Computed values

Q: What does r2SCAN give for Na2Mg2Si5O13 (C2/m)?
A: The ΔE_f is -2.89 eV/atom.

Q: What does r2SCAN+rVV10 give for ordered BeGeSb0.5P1.5 (C2)?
A: The ΔE_f is -0.20 eV/atom.

Q: What does r2SCAN+U give for Ba3MnO5 (I4/mcm)?
A: The ΔE_f is -2.64 eV/atom.

Task: estimate the r2SCAN result for RhAuSn2 (P-3m1).
Answer: ΔE_f -0.34 eV/atom

Q: What does r2SCAN give for Ni5Ge (Cmmm)?
A: The ΔE_f is -0.13 eV/atom.

Task: estimate the r2SCAN result for NbMnSi (P-62m).
Answer: ΔE_f -0.60 eV/atom

Q: What does optB86b-vdW give for AuS (gold monosulfide) (C2/m)?
A: The ΔE_f is -0.06 eV/atom.

Q: What does r2SCAN give for PaIn (P4/mmm)?
A: The ΔE_f is -0.10 eV/atom.

Q: What does r2SCAN+U give for Sr3FeWO7 (I4mm)?
A: The ΔE_f is -2.69 eV/atom.

Q: What does r2SCAN give for Hf3ZrC4 (Pm-3m)?
A: The ΔE_f is -1.07 eV/atom.

Task: estimate the r2SCAN result for Sc5SiTe5 (C2/m).
Answer: ΔE_f -1.30 eV/atom

Q: What does r2SCAN+rVV10 give for Tb2RuPt (P4/mmm)?
A: The ΔE_f is -0.88 eV/atom.

Task: estimate the r2SCAN+rVV10 result for Nd3AsSe2 (Immm).
Answer: ΔE_f -2.08 eV/atom

Task: estimate the r2SCAN result for Hf3CSb (Cmcm).
Answer: ΔE_f -0.80 eV/atom

Q: What does vdW-DF-cx give for Nd2N (R-3m)?
A: The ΔE_f is -0.98 eV/atom.

Task: estimate the r2SCAN result for Lu3S4 (I4/mmm).
Answer: ΔE_f -2.25 eV/atom

Q: What does HSE06+D3 give for Cu2ZnIn2S5 (C222)?
A: The ΔE_f is -0.69 eV/atom.

Task: estimate the optB86b-vdW result for LaTeCl (Pnma).
Answer: ΔE_f -2.14 eV/atom

Q: What does r2SCAN give for Ca3IrO6 (R-3)?
A: The ΔE_f is -2.36 eV/atom.

Task: estimate the r2SCAN result for C15b ZrNi5.
Answer: ΔE_f -0.30 eV/atom
As measured, it has a formation enthalpy of -210 kJ/mol, or -0.362 eV per atom.

Q: What does HSE06 give for two-layer pseudowollastonite (calcium metasilicate) (C2/c)?
A: The ΔE_f is -3.12 eV/atom.
Experimentally, CaSiO3 (C2/c) has a formation enthalpy of -388.9 kcal/mol (pseudowollastonite, 298 K).

Q: What does r2SCAN give for Zn4V2O9 (P2_1)?
A: The ΔE_f is -2.07 eV/atom.

Q: What does r2SCAN+U give for LuCrO4 (I4_1/amd)?
A: The ΔE_f is -2.75 eV/atom.

Q: What does r2SCAN give for ordered Cd0.5Zn0.5Te0.5Se0.5 (R3m)?
A: The ΔE_f is -0.68 eV/atom.

Q: What does r2SCAN give for ScZr2N3 (P-3m1)?
A: The ΔE_f is -2.04 eV/atom.

Q: What does r2SCAN give for YHfSn (P4/nmm)?
A: The ΔE_f is -0.63 eV/atom.

Task: estimate the r2SCAN result for Sr4V2O9 (P-3c1).
Answer: ΔE_f -2.87 eV/atom

Q: What does r2SCAN give for CdPb7 (Fm-3m)?
A: The ΔE_f is 0.03 eV/atom.

Q: What does optB86b-vdW give for Sr2IrAl (R3m)?
A: The ΔE_f is -0.45 eV/atom.

Q: What does r2SCAN+rVV10 give for HgBiAs (P3m1)?
A: The ΔE_f is 0.05 eV/atom.

Q: What does PBEsol give for Ti2ZnIn (P4/mmm)?
A: The ΔE_f is -0.21 eV/atom.

Q: What does r2SCANh give for SrThN2 (R-3m)?
A: The ΔE_f is -1.54 eV/atom.